HoFe2SiC (Cmcm) was studied in DFT (PBE), where its cell length a equals 3.729 Å, its cell parameter along the b axis equals 10.39 Å and its c-axis length equals 6.748 Å.

Within rev-vdW-DF2, WMo3Se8 (Pmm2, No. 25) is found to have a cell length a of 3.302 Å, a cell parameter along the b axis of 13.08 Å, a c-axis length of 5.721 Å, a calculated density of 7.416 g cm⁻³, an average nearest-neighbour interatomic distance of 2.538 Å and a minimum first-shell distance around Mo of 2.537 Å.

Within DFT (PBEsol), a two-dimensional structure of InGaSe2 (biaxially strained in plane by +2.25%) (remark: without LO-TO splitting) is found to have an ω_max(Γ) of 263 cm-1.

Sb2TiScO6 (Pmm2) was studied in RPBE, where its mean density of states in a window of roughly ±0.2 eV centred on EF equals 0.248 states/eV per atom, its spin polarization near the Fermi level equals 63.93 % and its highest spin magnetic moment among all atomic sites equals 0.366 μB.

Within WC, BaCoSO (Cmcm) is found to have a net magnetic moment μ of 0.7 Bohr magnetons per atom.

Within DFT (PBEsol), MgHgZnTe3 (C222_1, No. 20) is found to have a calculated density of 5.848 g cm⁻³, an average nearest-neighbour interatomic distance of 2.718 Å, a cell length a of 6.290 Å, a cell parameter along the b axis of 19.27 Å and a c-axis length of 6.308 Å.

Within DFT (LDA), Al4HfZrC5 (R3m, No. 160) (remark: doubtful: it includes the strain energy of another functional's geometry) is found to have a ΔHf of -0.4 eV per atom.

Within rev-vdW-DF2, CuSbSe2 (copper antimony diselenide) (Immm, No. 71) is found to have a mean density of states in a window of roughly ±0.2 eV centred on EF of 0.195 states/eV per atom.

Within DFT (PBEsol), Na2SnPbI6 (P4/mmm) is found to have a cell volume per atom of 47 Å³/atom.

β-Si3N4 (P63/m) (started as P63/m) was studied in PBE+D3, where its calculated smallest valence-to-conduction band gap at the same k-point equals 4.451 eV. Experiment gives Si3N4 (cubic spinel, Fd-3m) a band gap of 4.8 eV (powder, soft X-ray absorption and emission spectroscopy).

HfPtS2Se2 (P2/m) was studied in PBE+D3(BJ), where its ΔHf equals -0.9 eV per atom.

CdNiS2 (Fd-3m, No. 227) was studied in PET-OMat-S (machine-learned potential) (remark: without LO-TO splitting), where its ω_max(Γ) equals 271 cm-1.

Within DFT (PBEsol), MgCdGa4O8 (F-43m, No. 216) is found to have an εs of 11.

Ba2IrO4 (I4/mmm, No. 139) (uniaxial [100] strain of -1.5%) was studied in MACE-MPA-0 (machine-learned potential), where its strain energy equals 1.136 meV/atom and its stress along the uniaxial loading direction (positive for tension) equals -1.551 GPa.

Ba2AlTaO6 (barium aluminum tantalate) (P4/mmm, No. 123) was studied in DFT (PBE) (remark: doubtful), where its directional harmonic mean hole mass ⟨1/mh*⟩⁻¹ equals 1.429 m_e.

Sn2SeTe (R-3m, No. 166) was studied in DFT (PBEsol), where its cell volume per atom equals 29 Å³/atom.

Within LDA (VWN), MgFe2B2 (I4/mmm, No. 139) (remark: not the ground state) is found to have a net magnetic moment μ of 0.4 Bohr magnetons per atom.

cubic perovskite barium ruthenium trioxide (Pm-3m, No. 221) was studied in DFT (PBE) (remark: doubtful), where its net magnetic moment μ equals 0.4 Bohr magnetons per atom. Measurements on it find a saturation moment per atom of 0.16 μB (3C cubic perovskite).

Within SevenNet-l3i5 (machine-learned potential), Cu2InAlTe4 (I-4, No. 82) is found to have a bulk modulus B0 of 46 GPa.

Within DFT (PBE), KCuMoN2 (P-4m2, No. 115) is found to have a mean density of states in a window of roughly ±0.2 eV centred on EF of 0.583 states/eV per atom.

Within DFT (r2SCAN), Mg2CdPb (F-43m, No. 216) is found to have a cell volume per atom of 24 Å³/atom.

Within rev-vdW-DF2, 3R graphite (carbon) (+1.5% (0001) biaxial strain, out-of-plane dimension fixed) (remark: without LO-TO splitting) is found to have an ω_max(Γ) of 1465 cm-1. In experiments on unstrained C (diamond, Fd-3m), the highest zone-centre phonon is 1332 cm⁻¹ (single crystal, T2g, Raman).

PtGe (platinum monogermanide) (P2_13, No. 198) was studied in DFT (r2SCAN) (remark: doubtful), where its mean density of states in a window of roughly ±0.2 eV centred on EF equals 0.318 states/eV per atom.

Within SevenNet-0 (machine-learned potential), TiWSi4 (Amm2, No. 38) is found to have a bulk modulus B0 of 172 GPa.